DFT results

| Formula | Symmetry | System | Functional | Remark | Theoretical electronic band gap [eV] | measured |
|---|---|---|---|---|---|---|
| V₂PdSi₂ | P4/mbm, tetragonal | - | DFT-PBEsol | - | 0.0 | - |
| MgGeO3 | P21/m | +3% uniaxial strain along [010] | SCAN0 | - | 5.9 | unstrained MgGeO3 (Pbca): optical gap = 5.68 eV (polycrystal, 295 K, diffuse reflectance) |
| LaCoPtSi₂ | P4/nmm, tetragonal | - | DFT-HSE06 | - | 0.0 | - |
| Sr₂TaPt₄Si₃ | P4̄m2, tetragonal | - | DFT-PBEsol | - | 0.0 | - |
| BaSrBi₄O₁₂ | C2/m, monoclinic | - | DSH | - | 3.8 | - |
| PtI₂Br | C2/c, monoclinic | -1% isotropic strain within the (001) plane | DFT-r2SCAN | - | 0.4 | - |
| Cu₂HgGa₂S₅ | Cm, monoclinic | at the lattice parameters of Cu₂HgIn₂S₅ | DFT-r2SCAN | doubtful: the gap is so narrow that the bands may be crossed or inverted | 0.1 | - |
| Ca₂MgO₃ | Immm, orthorhombic | - | r2SCAN+D3(BJ) | - | 4.8 | - |
| orthorhombic silicon diselenide | - | +1.5% isotropic strain within the (001) plane | HSE06@PBE | - | 2.7 | unstrained SiSe2 (phase not stated): band gap = 2.4 eV |
| Ir₄Al₅ | P1̄, triclinic | at the lattice parameters of Ag₄Al₅ | DFT-PBEsol | - | 0.0 | - |
| sigma-phase Ta₂Al | - | +3.6% biaxial strain parallel to (110), zero out-of-plane strain | DFT-r2SCAN | - | 0.0 | unstrained Ta2Al (P42/mnm): band gap = 0 eV (metallic, no gap) |
| Ga2TeSe | P63mc | +1.6% biaxial strain in the (0001) plane | GW (G0W0@PBEsol) | - | 0.5 | GaTe0.5Se0.5 (alloy, monoclinic, C2/m): band gap = 1.8 eV (nanostructure, photoluminescence) |
| Sn₄Zn₂S₃Se₃ | C2/m, monoclinic | 1.5 GPa | SOGGA | - | 0.0 | - |
| GeI3F | Pnma | at 4.5 GPa | HSE06+D3(BJ) | - | 2.7 | - |
| NiAg₃ | P6₃/mmc, hexagonal | - | HSEsol | - | 0.0 | - |
| Mg₂Mn₂S₃Te | Cm, monoclinic | UUD spin structure | DFT-r2SCAN | - | 1.4 | - |
| PdNi5Te6Se2 | R3m | at 1 GPa | DFT-r2SCAN | - | 0.0 | - |
| Y₂NbVO₈ | I4̄m2, tetragonal | +1% isotropic strain within the (110) plane | DFT-HSE06 | - | 5.0 | - |
| C₈H₆N₂O₂Te₄ | P1̄, triclinic | +3% biaxial strain parallel to (010), zero out-of-plane strain | HSE06+D3(BJ) | - | 0.3 | - |
| Lu8O8H7F | R3m | at 5 GPa | r2SCAN+SOC | - | 3.4 | - |
| Ta₅Hf₄Ni | P4/mmm, tetragonal | - | BLYP | - | 0.0 | - |
| C₇H₄BrNS | P2₁, monoclinic | 3 GPa | HSE06+D3 | - | 3.1 | - |
| CaS2C2O6F6 | R-3 | -2.4% biaxial strain in the (0001) plane | HSE06+D3(BJ) | - | 8.7 | - |
| In₂ZrCl₆ | P3̄1m, trigonal | 6 GPa | DFT-HSE06 | - | 1.7 | - |
| B2SbAs | Cm | +2% uniaxial strain along [100] | DFT-HSE06 | - | 1.2 | - |
| CaAg₂S₂ | I4₁/amd, tetragonal | at the lattice parameters of SrAg₂S₂ | mBJ | - | 2.6 | - |
| PtSe | R3̄m, rhombohedral | - | DFT-HSE06 | - | 0.0 | - |
| CaAgBi | P6₃mc, hexagonal | 6 GPa | r2SCANh | doubtful | 0.4 | - |
| NpRu₂Ge₂ | I4/mmm, tetragonal | - | DFT-HSE06 | - | 0.0 | - |
| MgAl₂O₄ (magnesium aluminate) | R3m, rhombohedral | - | DFT-PBEsol | - | 4.7 | - |
| Ga₂Te₅ (digallium pentatelluride) | I4/m, tetragonal | [001], [100] shear strain component = +1.12% | DFT-HSE06 | - | 1.6 | Ga2Te5 (I4/m): smallest direct gap = 1.36 eV (film, optical absorption corrected for scattering) |
| Ag₇AuIn₂Sb | Cm, monoclinic | - | WC | - | 0.0 | - |